Calculated properties

Calculations on substitutional Ti on the Zr site (Ti_Zr) in Al6Sc2Zr (space group P6/mmm) (site fraction 1/6) with LDA yield a density of states within about 0.4 eV of the Fermi level of 0.404 states/eV per atom. Calculations on substitutional In on the Zn site (In_Zn) in Mg2O3Zn (space group P4_2/mmc) (site fraction 1/4) with r2SCAN+D3(BJ)-ATM (remark: doubtful) yield a net spin moment of the cell of 0.156 μB and a largest spin moment on one atom of 0.011 μB. With r2SCAN, we obtain for substitutional Sb on the Ge site (Sb_Ge) in GeNiZr4 (space group I422) (site fraction 1/4) a density of states within about 0.4 eV of the Fermi level of 1.062 states/eV per atom. Calculations on A15 GaNb3 with rSCAN yield a calculated band gap of 0.00 eV. As measured, it has a band gap of 0 eV (a metal, no gap). Calculations on a neutral Y antisite on the Sc site (Y_Sc) (site 2 of 3) in S6Sc5Y (space group C2/m) (36-atom supercell, referenced to the pure elements) with PET-OMAD-S (machine-learned potential) yield a formation energy of -0.15 eV. With HSE06, we obtain for a (101)-oriented surface of MgS4Y8 (space group I4/m) (7.3 Å thick layer) a density of states within about 0.2 eV of the Fermi level of 0.572 states/eV per atom. With MACE-MPA-0 (machine-learned potential), we obtain for ordered Zn0.125Cd0.875S (space group Cm) a formation energy of -0.66 eV/atom. Calculations on neutral interstitial H (H_i) in Au3Pt (space group C2/m) (simulation box of 32 atoms) with WC yield a density of states within about 0.4 eV of the Fermi level of 0.284 states/eV per atom. Calculations on Cs2PbSn2Te4 (space group C2/m) with LAK yield a calculated widest gap near the Fermi level of 0.873 eV and a calculated gap between filled and empty levels of 0.873 eV. With LDA, we obtain for a 2D form of HfTe6TiZr (space group Cm) (1 layer thick) a calculated band gap of 0.00 eV. With r2SCAN+D3(BJ)-ATM, we obtain for substitutional F on the O site (F_O) (site 2 of 2) in O6Sn2Ti (space group P4_2/mnm) (site fraction 1/24) a substitution energy of -0.09 eV. Calculations on Ag3Pt5Rh (space group Fmm2) with PBEsol yield a volume of 15.3 Å³/atom. Calculations on the (11-20) surface of Mg2YCu2Ge2 (space group R-3m) (8.4 Å film) with r2SCAN yield a mean distance to the nearest neighbour of 2.568 Å, a distance between the film's outermost nuclei of 6.938 Å and a shortest distance between two atoms of 2.447 Å. With PET-OMat-S (machine-learned potential), we obtain for Al3FeNi4 (space group Cmmm) (remark: not the ground state; doubtful: the cell and its end members may not have kept one structure) an energy of mixing from Fe5Al3 and Ni5Al3 in the Cmmm structure of 13.18 meV/atom. With PBEsol, we obtain for a (11-20)-oriented surface of Cl4CuLi3 (space group R3m) (9.5 Å thick layer) an ionization potential of 5.10 eV. With r2SCANh, we obtain for CdMgSSe (space group Cm) a calculated widest gap near the Fermi level of 2.727 eV and a calculated gap between filled and empty levels of 2.727 eV.